PBE0@PBE predicts that the (11-20) surface of Sr2F3Cl (R3m) (8.3 Å film) has an ionization potential of 7.99 eV.
PBEsol predicts that CuW (100) (#129) (4.8 Å thin film) has a surface energy of 2.86 J/m².
AM05 gives SSe<sub>2</sub>Te<sub>3</sub>Zn<sub>6</sub> (#157) a hole mass (harmonic mean over directions) of 0.232 m_e and a highest zone-centre vibration of the computed cell of 297.9 cm⁻¹.
RPBE gives O<sub>5</sub>Ta<sub>2</sub> (110) (#65) (3.7 Å thin film) an electron affinity of 3.75 eV. Experimentally, O5Ta2 (phase not stated) has an electron affinity of 3.3 eV.
r2SCAN predicts that AsGa<sub>2</sub>In<sub>2</sub>Sb<sub>3</sub> (#8) has a volume of 30.3 Å³ per atom.
r2SCAN gives α-SSn (010) (#62) (4.0 Å thin film) an electron affinity of 3.80 eV. Experiment gives SSn (Pnma) an electron affinity of 3.65 eV (single crystal, 300 K, XPS and IPES).
HSE06@PBE gives a neutral S-on-Se antisite in Ge2SSe (Pmn21) (under +2.4% of biaxial strain in the (010) plane (on the ordered crystal's own axes), 32-atom cell) a computed widest gap near the Fermi level of 1.696 eV and a computed gap between filled and empty levels of 1.696 eV. When undoped Ge2SSe (alloy, Pnma) is measured, the band gap is 1.28 eV (optical absorption).
PBE gives AlInN<sub>6</sub>Sc<sub>4</sub> (#65) a mean distance from Al to its 6 nearest neighbours of 2.201 Å.
PBEsol gives GaMgN (100) (#129) (7.9 Å thin film) a surface energy of 1.49 J/m².
rev-vdW-DF2 gives a freestanding sheet of ordered InSe<sub>0.5</sub>S<sub>0.5</sub> (#6) (layer number N = 1) an ionization potential of 6.35 eV.
WC gives ClLi (#71) (+1.5% biaxial strain in the (110) plane) a computed widest gap near the Fermi level of 6.301 eV and a computed gap between filled and empty levels of 6.301 eV. Experiment gives unstrained ClLi (Fm-3m) a band gap of 9.5 eV (approximate, exciton absorption not clearly separated, optical absorption).
r2SCAN gives C<sub>2</sub>CrTi (10-10) (#166) (3.4 Å thin film) (remark: doubtful) a density of states within about 0.2 eV of the Fermi level of 0.762 states/eV per atom.
LDA gives a substitutional Al impurity at the Fe site in Bi<sub>2</sub>FeO<sub>6</sub>Sc (#146) (1 out of 4) (remark: not the ground state) a computed widest gap near the Fermi level of 0.995 eV and a computed gap between filled and empty levels of 0.995 eV.
LDA predicts that AlAsInP (11-20) (#160) (10.1 Å thin film) has a mean distance to the nearest neighbour of 2.415 Å, a distance between the film's outermost nuclei of 8.954 Å and a shortest distance between two atoms of 2.330 Å.
PBE+D3 predicts that LiGaS2 (R3m) has a volume of 19.7 Å³ per atom. Experimentally, LiGaS2 (Pna21) has a volume of 20.01 Å³/atom (diffraction).
PBE predicts that a film with its surfaces parallel to the (001) planes of C<sub>2</sub>La (~13 Å thick, outermost C replaced by Si) has a mean distance to the nearest neighbour of 1.889 Å, a height between the outermost atoms of 12.49 Å and a distance from a replaced site to the nearest atom of the rest of the film of 1.789 Å.
PBEsol gives a neutral vacancy on the Sn sublattice in Ge<sub>2</sub>SeSnTe<sub>2</sub> (#156) (24-atom supercell, elemental reference states) (remark: doubtful: it includes the strain energy of another functional's geometry) a defect formation energy of 1.29 eV.
r2SCAN predicts that a substitutional B impurity at the C site (site 2 of 2) in 4H-CSi (-1% biaxial strain in the (0001) plane, 1/16 doping) (remark: doubtful: it includes the strain energy of another functional's geometry) has a substitution energy of 2.43 eV.
SevenNet-l3i5 (machine-learned potential) predicts that a neutral vacancy on the Sr sublattice in NbO<sub>6</sub>RuSr<sub>2</sub> (#87) (30-atom supercell, elemental reference states) has a defect formation energy of 4.66 eV.
PBE gives C<sub>3</sub>GeSi<sub>8</sub> (#8) a lattice constant a of 9.697 Å, a lattice constant b of 3.404 Å and a lattice constant c of 11.98 Å.
PET-OMat-S (machine-learned potential) predicts that C<sub>2</sub>TaV (10-10) (#166) (3.6 Å thin film) has a surface energy of 2.56 J/m².
PBEsol gives the (100) surface of Ga3PAs2 (Imm2) (7.9 Å film) an electron affinity of 4.11 eV.
PBE predicts that C substituting for N (site 5 of 6) in YSc3Al2N6 (P3m1) (16.7% C) has a lattice constant a of 3.157 Å, a lattice constant c of 15.60 Å, a mean distance from the doped site to its 6 nearest neighbours of 2.324 Å and a change in volume per atom of 1.894 %.
revPBE+D3(BJ) predicts that beta-Ge<sub>3</sub>N<sub>4</sub> (remark: doubtful: it includes the strain energy of another functional's geometry) has an energy of formation of -0.10 eV per atom. As measured, Ge3N4 (phase not stated) has a formation enthalpy of -15.7 kcal/mol (298 K).
PBE gives a neutral vacancy on the N sublattice (site 2 of 4) in ordered In<sub>0.75</sub>Ga<sub>0.25</sub>N (#156) (32-atom supercell) (remark: doubtful) a net spin moment of the cell of 0.146 μB and a largest spin moment on one atom of 0.012 μB.
PBEsol gives In substituting for Cd (site 6 of 6) in Cd3SSeTe (P3m1) (1 in 18) a substitution energy of 0.65 eV.
PBEsol predicts that wolframite-type MgO<sub>4</sub>W (010) (#13) (5.8 Å thin film) has an electron affinity of 3.40 eV.
PET-OMat-S (machine-learned potential) gives Ge<sub>8</sub>Li<sub>3</sub>N<sub>12</sub>Na (#8) a volume of 11.7 Å³ per atom.
PBE gives As<sub>2</sub>AuCo (#164) a volume of 17.2 Å³ per atom.
MACE-MPA-0+D3(BJ) (machine-learned potential) gives CdHgS<sub>3</sub>SeZn<sub>2</sub> (#6) a bulk modulus of 61 GPa.
r2SCAN gives a substitutional N impurity at the O site in AlHO<sub>2</sub> (#205) (1 out of 16) a substitution energy of 5.33 eV.
PBE predicts that a neutral interstitial H atom in GaInO<sub>3</sub> (#148) (40-atom supercell, elemental reference states) has a defect formation energy of 0.85 eV.